DFT results

Task: estimate the GFN1-xTB (tight binding) result for Ge7Si5 in C2 (remark: without LO-TO splitting).
Answer: highest zone-center phonon frequency 399 cm⁻¹

Q: What does GW (G0W0@PBEsol) give for ordered GaSe0.5S0.5 in P63mc (+2% uniaxial strain along [1-100])?
A: The calculated band gap is 1.9 eV.

Q: What does MACE-MPA-0 (machine-learned potential) give for In7Cu2Ag2Au in P2 (-2% biaxial strain in the (001) plane)?
A: The energy relative to the unstrained cell is 4.164 meV/atom and the mean in-plane stress, positive in tension is -1.563 GPa.

Q: What does PET-OMAD-S (machine-learned potential) give for SnGe2Si2 in R3m?
A: The elastic constant C44 is 27.85 GPa.

Task: estimate the GFN1-xTB (tight binding) result for ordered Zr0.25Ti0.75O2 in C222 (+0.5% uniaxial strain along [010]).
Answer: volume 11 Å³ per atom

Q: What does DFT (PBEsol) give for CdZn3S4 in P-43m?
A: The shear modulus (Hill average) is 28.95 GPa, the Young's modulus (Hill average) is 76.83 GPa, the elastic constant C11 is 98.12 GPa, the elastic constant C12 is 62.02 GPa and the elastic constant C44 is 39.72 GPa.

Task: estimate the LDA (VWN) result for Al4Ni3Pt in P4/mmm.
Answer: density of states within about 0.2 eV of the Fermi level 0.406 states/eV per atom

Q: What does rVV10 give for GeS (germanium monosulfide) in F-43m?
A: The volume is 29 Å³ per atom.
Experimentally, GeS (Pnma) has a volume of 20.54 Å³/atom (diffraction).

Q: What does TPSS give for Zr2CN in C2/m?
A: The density of states within about 0.2 eV of the Fermi level is 0.257 states/eV per atom.

Q: What does Tersoff (force field) give for ordered Si0.5Ge0.5 in Cm (-1.5% uniaxial strain along [100])?
A: The volume is 23 Å³ per atom.

Q: What does PBEsol+D3(BJ) give for rutile germanium oxide in P42/mnm (at 9 GPa)?
A: The calculated band gap is 2.0 eV.
In experiments on GeO2 (rutile, P42/mnm) at ambient pressure, the band gap is 4.6 eV (single crystal, spectroscopic ellipsometry).

Task: estimate the HSE06@PBE result for LuNbP2I2 in Pm (+3% biaxial strain in the (100) plane).
Answer: calculated smallest direct gap 1.909 eV

Q: What does DFT (PBEsol) give for Ti2ZrHfN4 in Pmmm (-2.4% biaxial strain in the (100) plane)?
A: The density of states within about 0.2 eV of the Fermi level is 0.385 states/eV per atom, the energy relative to the unstrained cell is 23.89 meV/atom and the mean in-plane stress, positive in tension is -15.44 GPa.

Task: estimate the DFT (PBEsol) result for KTiPBr2 in P-6m2.
Answer: density of states within about 0.2 eV of the Fermi level 0.263 states/eV per atom, shear modulus (Hill average) 8.36 GPa, Young's modulus (Hill average) 23.47 GPa, elastic constant C11 54.61 GPa, elastic constant C12 53.23 GPa and elastic constant C13 17.97 GPa

Task: estimate the PBE+U result for GdAgSiO4 in Pnma.
Answer: net magnetic moment 1.0 μB per atom

Task: estimate the MACE-MPA-0 (machine-learned potential) result for ordered AlP0.8Sb0.2 in I-4.
Answer: elastic constant C44 56.57 GPa, Poisson's ratio (Hill average) 0.293, Vickers hardness (empirical estimate) 6.352 GPa, longitudinal speed of sound in a polycrystal 7.109 km/s, transverse speed of sound in a polycrystal 3.845 km/s and elastic Debye temperature 454.5 K